DFT results

TiW2 (I4/mmm)
functional: DFT (PBEsol)
cell volume per atom: 16 A^3/atom

CdO (P6_3/m)
functional: DFT (PBEsol)
cell volume per atom: 19 A^3/atom
experimental value: CdO (Fm-3m): volume 12.95 Å³/atom (diffraction)

SrPb3Cu2O6 (C2)
functional: DFT (PBEsol)
cell volume per atom: 15 A^3/atom

MnRuNiAl (F-43m)
functional: r2SCAN meta-GGA
cell volume per atom: 13 A^3/atom

PbSe (Cmcm)
functional: r2SCAN meta-GGA
cell volume per atom: 30 A^3/atom
experimental value: PbSe (Fm-3m): volume 28.45 Å³/atom (120 K, diffraction)

Pt5In (C2/m)
functional: PET-MAD-S 1.6 (machine-learned potential)
cell volume per atom: 16 A^3/atom

MgZnC2N4 (I2_12_12_1)
functional: DFT (PBEsol)
cell volume per atom: 13 A^3/atom

Nb2VCr21 (C2/m)
functional: MACE-MPA-0 (machine-learned potential)
cell volume per atom: 12 A^3/atom

Ti2CrSi2 (P4/mbm)
functional: DFT-LDA
cell volume per atom: 13 A^3/atom

ordered MoSi1.5Ge0.5 (Amm2)
functional: MACE-MPA-0 (machine-learned potential)
cell volume per atom: 14 A^3/atom

V4AlSe8 (F-43m)
functional: DFT (PBEsol)
cell volume per atom: 20 A^3/atom

cubic perovskite SrFeO3 (Pm-3m)
functional: MS2
cell volume per atom: 11 A^3/atom

Al3N2As (Cmc2_1)
functional: MACE-MPA-0 (machine-learned potential)
cell volume per atom: 14 A^3/atom

GaAl2PAs2 (Immm)
functional: r2SCAN meta-GGA
cell volume per atom: 18 A^3/atom

Mg2Sc3Ni2 (Cmmm)
functional: PET-OMat-S (machine-learned potential)
cell volume per atom: 20 A^3/atom

VB (I4_1/amd)
functional: r2SCAN meta-GGA
cell volume per atom: 9 A^3/atom
experimental value: VB (Cmcm): volume 9.43 Å³/atom (diffraction)